DFT results

[rVV10] Pt₂TiSe₅Te [Cm]: electronic density of states near the Fermi level (within about 0.2 eV) = 0.221 states/eV per atom, modulus of rigidity (Hill average) = 13.03 GPa, VRH-averaged elastic modulus E = 35.00 GPa, ν_H = 0.343
[r2SCAN] Cd3Cu [P4/mmm] (remark: doubtful): electronic density of states near the Fermi level (within about 0.2 eV) = 0.338 states/eV per atom, average Fermi velocity = 10.57 10⁵ m/s
[PBEsol] Ga₂Ni₂RuCuCr₂ [C222] (remark: not the ground state): electronic density of states near the Fermi level (within about 0.2 eV) = 0.805 states/eV per atom, spin polarization ratio near the Fermi energy = 26.05 %, modulus of rigidity (Hill average) = 67.43 GPa, VRH-averaged elastic modulus E = 180.4 GPa, largest atomic spin magnetic moment = 2.056 Bohr magnetons, ν_H = 0.338
[r2SCAN] Mo₅Sc [Cmmm]: electronic density of states near the Fermi level (within about 0.2 eV) = 0.543 states/eV per atom
[HISS] InZr₃ [Pmmm]: electronic density of states near the Fermi level (within about 0.2 eV) = 0.829 states/eV per atom
[LDA] NiP2 [Pnnm]: electronic density of states near the Fermi level (within about 0.2 eV) = 0.237 states/eV per atom
[PBEsol] Hf4C3O [Cmmm]: electronic density of states near the Fermi level (within about 0.2 eV) = 0.218 states/eV per atom, modulus of rigidity (Hill average) = 177.1 GPa, VRH-averaged elastic modulus E = 427.8 GPa, ν_H = 0.208, speed of sound (longitudinal, polycrystalline) = 6.040 km/s, polycrystalline shear wave velocity = 3.667 km/s
[r2SCAN] PtNi [Pm3̄m]: electronic density of states near the Fermi level (within about 0.2 eV) = 1.502 states/eV per atom
[PBEsol] Mo₂TaHf [Fm3̄m]: electronic density of states near the Fermi level (within about 0.2 eV) = 1.145 states/eV per atom, average Fermi velocity = 5.431 10⁵ m/s, modulus of rigidity (Hill average) = 56.35 GPa, VRH-averaged elastic modulus E = 155.0 GPa, elastic constant C11 = 306.0 GPa, elastic constant C12 = 158.1 GPa
[MS0] RuNb₃ [Immm]: electronic density of states near the Fermi level (within about 0.2 eV) = 0.571 states/eV per atom, average Fermi velocity = 5.546 10⁵ m/s
[r2SCAN] CoFe₂ [I4/mmm], under 16 GPa: electronic density of states near the Fermi level (within about 0.2 eV) = 0.385 states/eV per atom, average Fermi velocity = 5.637 10⁵ m/s, spin polarization ratio near the Fermi energy = -30.86 %, largest atomic spin magnetic moment = 2.849 Bohr magnetons
[PBEsol] AlCd₈ [I4/mmm]: electronic density of states near the Fermi level (within about 0.2 eV) = 0.326 states/eV per atom
[HSE06] Ga₃Co₂Ru [P4/mmm]: electronic density of states near the Fermi level (within about 0.2 eV) = 0.205 states/eV per atom, modulus of rigidity (Hill average) = 108.6 GPa, VRH-averaged elastic modulus E = 277.1 GPa, elastic constant C11 = 339.5 GPa, elastic constant C12 = 133.1 GPa, elastic constant C13 = 140.7 GPa
[PBEsol+SOC] NiAgFe [I4mm]: electronic density of states near the Fermi level (within about 0.2 eV) = 0.967 states/eV per atom, largest atomic spin magnetic moment = 2.682 Bohr magnetons, largest single-atom μ_orb (magnitude) = 0.071 Bohr magnetons
[PBEsol] Pt₃Pd [I4/mmm], fixed PdCu₃ cell: electronic density of states near the Fermi level (within about 0.2 eV) = 1.298 states/eV per atom, average Fermi velocity = 4.238 10⁵ m/s, intraband plasma frequency ω_p (isotropic average) = 8.556 eV, ab-plane unscreened plasma frequency = 8.855 eV, Drude plasma energy ħω_p along the c axis = 7.925 eV, ⟨ρλ⟩ (orientational average) = 3.789 10⁻¹⁶ Ω m²
[PBEsol] SnPtRhMn [F4̄3m]: electronic density of states near the Fermi level (within about 0.2 eV) = 0.735 states/eV per atom, average Fermi velocity = 4.332 10⁵ m/s, spin polarization ratio near the Fermi energy = -29.08 %, largest atomic spin magnetic moment = 3.859 Bohr magnetons
[HSE06] ZnV₅ [Cmmm]: electronic density of states near the Fermi level (within about 0.2 eV) = 0.702 states/eV per atom
[optB88-vdW] L12 FeNi₃ [Pm3̄m], (001) biaxial strain, ε = -1.2%: electronic density of states near the Fermi level (within about 0.2 eV) = 0.809 states/eV per atom, average Fermi velocity = 2.693 10⁵ m/s, spin polarization ratio near the Fermi energy = -62.60 %, largest atomic spin magnetic moment = 2.823 Bohr magnetons, ΔE vs. the undeformed cell = 2.770 meV/atom, average in-plane stress (σ_xx + σ_yy)/2 (tensile > 0) = -3.413 GPa; vs measured: unstrained FeNi3 (Pm-3m): ordered moment = 2.75 μB (for Fe, neutron diffraction)
[r2SCAN] TaTi2W3 [Amm2]: electronic density of states near the Fermi level (within about 0.2 eV) = 1.207 states/eV per atom, ⟨ρλ⟩ (orientational average) = 6.761 10⁻¹⁶ Ω m²
[r2SCAN] SnGaSb [P3̄m1], uniaxial strain ∥ [11̄00]: +3%: electronic density of states near the Fermi level (within about 0.2 eV) = 0.022 states/eV per atom, ΔE vs. the undeformed cell = 6.032 meV/atom, uniaxial stress (+ tensile, − compressive) = 2.032 GPa
[HSE06] GaTi₅ [Cmmm], uniaxial strain ∥ [001]: +1%: electronic density of states near the Fermi level (within about 0.2 eV) = 0.886 states/eV per atom
[PBEsol] Au₂TaMg [I4/mmm], fixed MgTaIr₂ cell: electronic density of states near the Fermi level (within about 0.2 eV) = 0.519 states/eV per atom, average Fermi velocity = 5.251 10⁵ m/s, intraband plasma frequency ω_p (isotropic average) = 5.335 eV, ab-plane unscreened plasma frequency = 5.633 eV, Drude plasma energy ħω_p along the c axis = 4.680 eV, ⟨ρλ⟩ (orientational average) = 10.19 10⁻¹⁶ Ω m²
[r²SCAN+rVV10] RuW₂Ta [F4̄3m]: electronic density of states near the Fermi level (within about 0.2 eV) = 0.668 states/eV per atom, average Fermi velocity = 4.292 10⁵ m/s, intraband plasma frequency ω_p (isotropic average) = 5.184 eV, ⟨ρλ⟩ (orientational average) = 9.423 10⁻¹⁶ Ω m²
[r2SCAN] PdWTiHf [P4mm], fixed HfTiNbPd cell: electronic density of states near the Fermi level (within about 0.2 eV) = 0.672 states/eV per atom, average Fermi velocity = 4.128 10⁵ m/s, intraband plasma frequency ω_p (isotropic average) = 4.561 eV, ab-plane unscreened plasma frequency = 5.013 eV, Drude plasma energy ħω_p along the c axis = 3.482 eV, ⟨ρλ⟩ (orientational average) = 11.65 10⁻¹⁶ Ω m²